Computed values

Compound; Space group; System; Functional; Remark; Result; experiment
HgMgS2; P3m1; -; r2SCAN; -; computed E_gap 0.97 eV; -
SnSe; -; sheet, on the lattice of GeSe; PBEsol; without LO-TO splitting; highest Γ-point phonon frequency 189 cm-1; -
TaNbW2; C2/m; C2/m atomic arrangement with 44% mixed pairs; revPBE; -; electronic density of states near the Fermi level (within about 0.4 eV) 0.717 states/eV per atom; -
Bi3SbTe6; Cm; (100)-plane biaxial strain: +1%; PBE+D3(BJ); -; volume per atom 33.4 Å³ per atom; -
4H-cadmium diiodide; -; -; PBE+D3; -; volume per atom 36.2 Å³ per atom; CdI2 (P3m1): volume 35.47 Å³/atom (diffraction)
MgAgAs-type ScAuSn; -; ε_[001] = +1.5%, uniaxial; PBE; doubtful: the gap is so narrow that the bands may be crossed or inverted; computed E_gap 0.10 eV; -
Zn2Te3O8; C2/c; (001)-plane biaxial strain: +2%; PET-OMat-S (machine-learned potential); -; volume per atom 16.1 Å³ per atom; unstrained Zn2Te3O8 (C2/c): volume 14.82 Å³/atom (diffraction)
Ag4Ga4SSe7; P3m1; at 2 GPa; AM05; -; computed E_gap 0.00 eV; -
Ba2LaRuSe6; R-3; under an applied pressure of 1.5 GPa; PBE; -; "electronic density of states near the Fermi level (within about 0.2 eV) 0.723 states/eV per atom; spin polarization near the Fermi level -41.36 %"; -
TiWGe; P-62m; -; PET-OMat-S (machine-learned potential); -; "C44 86.78 GPa; Hill-averaged Poisson ratio 0.329; polycrystalline longitudinal elastic wave velocity vl 5.144 km/s; S-wave velocity of the polycrystalline material 2.595 km/s; elastic Debye temperature θD 344.3 K"; -
α-germanium(II) telluride; -; (0001)-plane biaxial strain: +1.6%; PET-MAD-S 1.6 (machine-learned potential); -; volume per atom 28.2 Å³ per atom; unstrained GeTe (Fm-3m): volume 27.16 Å³/atom (diffraction)
MgCuBiBr; P4/mmm; -; LDA; -; "electronic density of states near the Fermi level (within about 0.2 eV) 0.517 states/eV per atom; mean Fermi velocity ⟨vF⟩ 5.206 10⁵ m/s"; -